Simulation summary

* Ta3Ti5Si8 in #25: PBE lattice constant a 3.582 Å, lattice constant b 7.568 Å, lattice constant c 8.936 Å, density 6.902 g/cm³, mean distance to the nearest neighbour 2.604 Å, mean distance from Ti to its 12 nearest neighbours 2.783 Å
* Zn2SiGeAs4 in #82, point defect In_Si, 1 in 4: r²SCAN lattice constant a 5.645 Å, lattice constant c 11.26 Å, mean distance from the doped site to its 4 nearest neighbours 2.589 Å, change in volume per atom 1.944 %
* silicon nitride in #1: PBE lattice constant a 5.663 Å, lattice constant b 7.811 Å, lattice constant c 7.810 Å
* In7As6Sb in R3m, Hg substituting for In (site 1 of 7), 14.3% Hg: PBEsol (remark: doubtful: the k-mesh, or the interpolation on it, may be too coarse) lattice constant a 4.334 Å, lattice constant c 74.96 Å, mean distance from the doped site to its 4 nearest neighbours 2.642 Å, change in volume per atom -0.190 %
* rock-salt manganese monoxide: PBEsol (remark: not the ground state) lattice constant a 4.339 Å [observed: a = 4.43 Å (NaCl type, 298 K, neutron diffraction)]
* ScIn2Al3N6 in P3m1, Zn substituting for In (site 1 of 2), 1 in 6: PBEsol lattice constant a 3.263 Å, lattice constant c 16.27 Å, mean distance from the doped site to its 4 nearest neighbours 1.979 Å, change in volume per atom -1.762 %
* ordered Hf0.75Zr0.25S2 in #12: PBE+D3(BJ) lattice constant a 13.08 Å, lattice constant b 3.614 Å, lattice constant c 12.51 Å, density 5.643 g/cm³, mean distance to the nearest neighbour 2.542 Å, β of the conventional cell 118.5 °
* Ca3Au3PSb2 in #174: PBEsol lattice constant a 7.289 Å, lattice constant c 4.288 Å
* Al4Se3S in P3m1, Zn substituting for Al (site 2 of 4), 1 in 16: PBE+D3(BJ) lattice constant a 3.709 Å, lattice constant c 15.82 Å, mean distance from the doped site to its 4 nearest neighbours 2.412 Å, change in volume per atom -1.258 %
* PtCu3 in #47: PBE lattice constant a 2.720 Å, lattice constant b 3.585 Å, lattice constant c 5.304 Å, density 12.38 g/cm³, mean distance to the nearest neighbour 2.575 Å, shortest distance between two atoms 2.538 Å
* Sc2InN3 in #71, under +2.4% of biaxial strain in the (001) plane ({110} on the underlying cubic axes): PBEsol lattice constant a 3.297 Å, lattice constant b 4.648 Å, lattice constant c 9.459 Å
* NbW2MoSe8 in #156, point defect I_Se (site 4 of 8), 1 in 24: PBE+D3(BJ) lattice constant a 3.320 Å, lattice constant c 25.50 Å, mean distance from the doped site to its 3 nearest neighbours 2.781 Å, change in volume per atom 0.717 %
* In6P4SbAs in #3, point defect Sn_In (next to 1 As, 2 P and 1 Sb), 1 in 12: r²SCAN lattice constant a 6.082 Å, lattice constant b 6.081 Å, lattice constant c 9.563 Å, mean distance from the doped site to its 4 nearest neighbours 2.680 Å, change in volume per atom 1.184 %
* ordered Si1.5Ge0.5C in #44: PBE lattice constant a 3.241 Å, lattice constant b 10.22 Å, lattice constant c 4.853 Å, density 3.739 g/cm³, mean distance to the nearest neighbour 2.000 Å, shortest distance between two atoms 1.927 Å
* Ca3GeO in #74: r²SCAN lattice constant a 6.647 Å, lattice constant b 9.404 Å, lattice constant c 6.671 Å [observed: a = 6.69, b = 9.45, c = 6.69 Å (powder X-ray diffraction, on the paper's own axes)]
* Sn2GeSe6 in #12: PBE+D3(BJ) lattice constant a 13.53 Å, lattice constant b 3.776 Å, lattice constant c 8.849 Å, density 5.926 g/cm³, mean distance to the nearest neighbour 2.644 Å, β of the conventional cell 103.7 °
* N-phase sodium niobium oxide, point defect Ti_Nb, 1 in 8: LDA lattice constant a 5.424 Å, lattice constant c 13.50 Å, mean distance from the doped site to its 6 nearest neighbours 1.938 Å, change in volume per atom -0.595 %
* Fe2Pt3Co3 in #115: PBE lattice constant a 3.743 Å, lattice constant c 7.487 Å
* Si6CGe5 in #25, point defect B_Si (site 2 of 4), 1 in 12: PBE lattice constant a 3.895 Å, lattice constant b 11.43 Å, lattice constant c 5.252 Å, mean distance from the doped site to its 4 nearest neighbours 1.989 Å, change in volume per atom -1.225 %
* tetragonal stannous oxide, point defect Sb_Sn, under +0.5% of biaxial strain in the (001) plane, 6.25% Sb: PBE+D3(BJ) lattice constant a 3.857 Å, lattice constant c 4.640 Å, mean distance from the doped site to its 4 nearest neighbours 2.136 Å, change in volume per atom -1.716 %
* Si2CGe in #160: PBEsol lattice constant a 3.345 Å, lattice constant c 18.15 Å
* ZrSn2S6 in #12: r²SCAN+D3(BJ) lattice constant a 19.13 Å, lattice constant b 3.657 Å, lattice constant c 5.925 Å, density 4.175 g/cm³, mean distance to the nearest neighbour 2.559 Å, β of the conventional cell 91.13 °
* InAlNSb in #156: PBEsol lattice constant a 3.869 Å, lattice constant c 6.590 Å, density 5.396 g/cm³, mean distance to the nearest neighbour 2.156 Å, shortest distance between two atoms 1.861 Å
* yttrium oxychloride, two-dimensional structure: PBEsol lattice constant a 3.733 Å, mean distance to the nearest neighbour 2.468 Å, height between the outermost atoms 5.235 Å, mean distance from Y to its 4 nearest neighbours 2.192 Å
* Na2NBr in P-6m2, C substituting for N, 1 in 8: r²SCAN lattice constant a 3.994 Å, lattice constant c 11.97 Å, mean distance from the doped site to its nearest neighbour 1.209 Å, change in volume per atom 1.267 %
* LaCuSbO in #129: PBE lattice constant a 4.087 Å, lattice constant c 9.993 Å, density 6.769 g/cm³, mean distance to the nearest neighbour 2.511 Å, shortest distance between two atoms 2.380 Å
* Li2TaNbO6 in R3, Ti substituting for Ta, 1 in 4: PBE lattice constant a 5.179 Å, lattice constant c 13.95 Å, mean distance from the doped site to its 6 nearest neighbours 1.998 Å, change in volume per atom -0.402 %
* TaMoN2 in #156: r²SCAN lattice constant a 2.888 Å, lattice constant c 11.54 Å
* Hf5Al2C3 in R-3m, N substituting for C (site 2 of 2), 1 in 9: PBE lattice constant a 3.278 Å, lattice constant c 50.88 Å, mean distance from the doped site to its 6 nearest neighbours 2.262 Å, change in volume per atom -0.826 %
* TaTi3Si4 in #47, point defect Sn_Ta, 1 in 4: PBEsol lattice constant a 3.624 Å, lattice constant b 4.330 Å, lattice constant c 7.524 Å, mean distance from the doped site to its 12 nearest neighbours 2.864 Å, change in volume per atom 1.966 %
* NbWSi4 in #12: PBE lattice constant a 8.667 Å, lattice constant b 3.257 Å, lattice constant c 6.515 Å, β of the conventional cell 112.0 °
* B2 ScCu: PBE lattice constant a 3.262 Å [observed: a = 3.257 Å (experimental lattice constant quoted from earlier work)]